Simulation summary

trigonal Ba₃SeTe₂ (#164) | HSE06 | theoretical band gap: 2.40 eV
Ga2Se2Te (I41md), -3% uniaxial strain along [001], other dimensions held | MGGAC | theoretical band gap: 2.64 eV
orthorhombic FS₂Ta (#74) | r²SCAN+rVV10 | theoretical band gap: 0.00 eV
Ba2BiTaO6 (C2/m), -2% uniaxial strain along [001] | HSE06 | theoretical band gap: 3.48 eV; vs lab value: Ba2BiTaO6 (R-3): band gap 3.2 eV (film, 40 nm, optical absorption)